InGa3O6 [No. 146], ε_biax = -1.6% in the (0001) plane
functional: PBEsol
average volume per atom: 10.2 Å³ per atom

Al2NP [P3m1], at 1.5 GPa
functional: PET-OMat-S (machine-learned potential)
average volume per atom: 15.0 Å³ per atom

BaSrTi2O6 [R3m]
functional: PBE
average volume per atom: 12.9 Å³ per atom

PtNiGe2 [No. 11], ε_biax = +0.5% in the (001) plane
functional: SCAN
average volume per atom: 14.6 Å³ per atom

Li2TaNbO6 [No. 146], ε_biax = -0.75% in the (11-20) plane
functional: PET-OMat-S (machine-learned potential)
average volume per atom: 10.8 Å³ per atom

BaSrZr2O6 [No. 38], ε_biax = +2.4% in the (001) plane
functional: PBEsol
average volume per atom: 14.8 Å³ per atom

Ga5AlN6 [P3m1]
functional: GFN1-xTB (tight binding)
average volume per atom: 12.9 Å³ per atom

Sb8Se3Te [No. 156]
functional: PBE+D3(BJ)
average volume per atom: 28.1 Å³ per atom

Pd3PtGe2Sn2 [No. 6]
functional: PBEsol
average volume per atom: 17.5 Å³ per atom

Pb2SeTe [C2/m], P2/m order with 50% unlike pairs
functional: GFN1-xTB (tight binding)
average volume per atom: 28.0 Å³ per atom

monoclinic HfO2 [P21/c], -1% biaxial strain in the (100) plane
functional: MACE-MPA-0 (machine-learned potential)
average volume per atom: 11.6 Å³ per atom
measured: unstrained HfO2 (P21/c): volume = 11.53 Å³/atom (diffraction)

HfV2H4 [No. 88]
functional: PBE
average volume per atom: 8.2 Å³ per atom

ScRe2SiC [Cmcm]
functional: PBE
average volume per atom: 15.1 Å³ per atom

TaNbCN [No. 25]
functional: PBE
average volume per atom: 11.2 Å³ per atom

Au2In2SSe3 [No. 5]
functional: MACE-MPA-0 (machine-learned potential)
remark: doubtful: it relaxed to a cell whose proportions differ from the given one's by over 8%
average volume per atom: 28.5 Å³ per atom

CaSnHfTiO6 [No. 216]
functional: PBEsol
average volume per atom: 12.6 Å³ per atom